## Cs2CdSn3Se8 (P2_12_12_1), based on the r²SCAN-rVV10 crystal structure
r²SCANh results
computed least direct gap: 2.07 eV
experimental value: band gap 2.16 eV (orthorhombic)

## SbSBr (Pnma)
optB86b-vdW results
lattice constant a: 8.250 Å
lattice constant b: 3.950 Å
lattice constant c: 9.806 Å
experimental value: a = 8.2, b = 3.95, c = 9.7 Å (diffraction, on the paper's own axes)

## CaB3O3(OH)5·4H2O (P2_1/c)
vdW-DF3-opt2 results
remark: it relaxed far from the starting structure
volume: 8.1 Å³/atom

## tetragonal BaO2
B3LYP results
computed band gap: 4.27 eV

## HoVO4 (I41/amd)
hybrid DFT (HSE06) results
remark: 4f levels left out
computed band gap: 4.58 eV
experimental value: band gap 3.79 eV (optical absorption)

## orthorhombic CsPbBr3 (Pnma)
LDA, Reuss's bound, as under hydrostatic pressure results
remark: it relaxed far from the starting structure
bulk modulus: 17 GPa
experimental value: bulk modulus 15 GPa (orange 3D perovskite, single crystal, high-pressure single-crystal XRD)

## Ni3P (I-4)
PBE0 results
net magnetic moment: 0.00 μB/atom

## ZrSiO4 (I41/amd)
HSE06+D3 results
isotropic shear modulus: 111 GPa
isotropic Young's modulus: 288 GPa
isotropic Poisson's ratio: 0.299
elastic constant C11: 444 GPa
elastic constant C12: 71.4 GPa
elastic constant C13: 160 GPa
experimental value: shear modulus 109 GPa (zircon, single crystal, 298 K, isotropic average, nonmetamict), Young's modulus 165 GPa (zircon, ceramic, 298 K), Poisson's ratio 0.25 (zircon, 298 K), C11 423.7 GPa (zircon, single crystal, nonmetamict), C12 70.3 GPa (zircon, single crystal, nonmetamict), C13 154.2 GPa (zircon, single crystal, set ii of three)

## delta-Er2S3 (P21/m)
AM05 results
remark: 4f levels left out
computed least direct gap: 1.29 eV
experimental value: band gap 2.58 eV (monoclinic, single crystal)

## BiTeI (P3m1), based on the r²SCAN-rVV10 crystal structure
mTASK results
computed band gap: 2.14 eV
experimental value: optical gap 0.45 eV (295 K, indirect edge, includes energy of participating phonon, absorption edge)

## HfMo2 (Fd-3m)
revPBE+D3 results
lattice constant a: 7.475 Å
experimental value: a = 7.577 Å (diffraction)

## Ba2InSbSe5 (Cmc2_1)
vdW-DF-cx results
volume: 29.4 Å³/atom
experimental value: volume 29.56 Å³/atom (153 K, diffraction)

## K2Ca(CO3)2 (R-3m)
r²SCAN+D3 results
formation energy: -2.21 eV/atom

## tetragonal U3Si
RPBE results
spin moment of U: 0.00 μB

## spinel MgCr2O4
vdW-DF3-opt2 results
lattice constant a: 8.330 Å
experimental value: a = 8.334 Å (spinel)

## LaB6 (Pm-3m)
revTPSS results
bulk modulus: 180 GPa
experimental value: bulk modulus 173 GPa (CaB6 type)